According to r²SCAN+D3(BJ), tetragonal As2CuO4 [P42/mbc] has a hole mass (harmonic mean over directions) of 2.479 m_e and a largest spin moment on one atom of 0.674 μB.

According to WC, trigonal CaF6Mn [P312] (remark: doubtful) has a mean electron mass of 8.84 m_e.

According to GGA-PBEsol, rhombohedral CrNb2TaW4 [R-3m] has a volume of 15.8 Å³/atom.

According to GGA-PBEsol, orthorhombic CFeY2 [Immm] (spin-unpolarized) (remark: doubtful) has a lattice constant c of 12.72 Å.

At the PBE+U level, orthorhombic CoF6KNi [Imma] shows a lattice constant a of 7.220 Å, a lattice constant b of 7.334 Å and a lattice constant c of 10.21 Å.

According to r²SCAN, Mg2PAs3 [Cmc21] has an energy of formation of -0.34 eV/atom.

According to PET-MAD-S 1.6 (machine-learned potential), monoclinic C3Lu2N6 [C2/m] has a lowest optical phonon at the zone centre (negative if imaginary) of 76.77 cm⁻¹.

At the vdW-DF-cx level, hexagonal CaPPd [P63/mmc] shows a volume of 19.7 Å³/atom.

Experiment gives Co2N (Pnnm) a volume of 9.52 Å³/atom (diffraction). According to GGA-PBEsol, orthorhombic Co2N [Pnnm] has a volume of 8.8 Å³/atom.

At the BLYP level, Sr2CoAsO6 [I4/m] (remark: not the ground state) shows a net moment of 0.39 μB/atom.

According to WC, monoclinic Pd5Si [C2/m] has a density of states within about 0.2 eV of the Fermi level of 0.601 states/eV per atom.

According to LDA, tetragonal Ag2CoCu2 [I4/mmm] (+1% isotropic strain within the (001) plane) has a net moment of 0.27 μB/atom.

In experiments on unstrained NbNi3 (I4/mmm), the volume is 12.14 Å³/atom (diffraction). According to PET-MAD-S 1.6 (machine-learned potential), gamma''-NbNi3 [I4/mmm] (+0.75% isotropic strain within the (001) plane) has a volume of 12.1 Å³/atom.

At the vdW-DF3-opt1 level, rhombohedral GeSeSnTe [R3m] (+3% axial strain in the [0001] direction) (remark: doubtful: the gap is so narrow that the bands may be crossed or inverted) shows a calculated smallest direct gap of 0.412 eV.

At the PBEsol+D3(BJ) level, Sn3S3Se2Te [P3m1] (+1.6% biaxial strain in the (0001) plane) (remark: doubtful: the average over energy may be far from the value at the Fermi level itself, and can even change the other way) shows a density of states within about 0.2 eV of the Fermi level of 0.150 states/eV per atom.

According to GGA-PBEsol, tetragonal AgCrLiO4 [I-4] (remark: doubtful) has a hole mass (harmonic mean over directions) of 7.086 m_e.

In the lab, C8H6Cl2N2 (Pca21) shows an optical gap of 3.8 eV (single crystal, along b, 294 K, polarized transmittance). At the HSE06+D3 level, C8H6Cl2N2 [Pca21] shows a calculated smallest direct gap of 4.262 eV and a hole mass (harmonic mean over directions) of 1.796 m_e.

According to LDA (VWN), tetragonal Se2W5 [I4/mmm] has a density of states within about 0.2 eV of the Fermi level of 0.560 states/eV per atom.

At the AM05 level, cubic CeInNi2 [Fm-3m] shows an energy of formation of -0.30 eV/atom.

Measurements on C6H4S4 (P21/c) find a = 7.352, b = 4.018, c = 13.901 Å (single crystal, 290 K, single-crystal X-ray diffraction, on the paper's own axes). At the r²SCAN+D3(BJ) level, monoclinic tetrathiafulvalene (C6H4S4) shows a lattice constant a of 7.258 Å, a lattice constant b of 3.895 Å, a lattice constant c of 13.66 Å, a density of 1.789 g/cm³, a mean distance to the nearest neighbour of 1.307 Å and a β of the conventional cell of 100.8 °.

At the r²SCAN level, monoclinic CoHf2Si2 [C2/m] (+1.5% isotropic strain within the (001) plane) shows a lattice constant a of 9.893 Å, a lattice constant b of 3.902 Å, a lattice constant c of 9.277 Å, a density of 10.03 g/cm³, a mean distance to the nearest neighbour of 2.445 Å and a shortest distance from Hf to its first shell of neighbours of 2.659 Å.

According to OFR2, 2H-TaTe2 (remark: doubtful: it includes the strain energy of another functional's geometry) has an energy of formation of -0.37 eV/atom.

At the rVV10 level, monoclinic C10F8 [P21/c] (at a pressure of 1 GPa) shows a lowest optical phonon at the zone centre (negative if imaginary) of 36.03 cm⁻¹.

At the HSE06+D3(BJ) level, rhombohedral As2TeZn [R3m] shows an energy of formation of -0.09 eV/atom.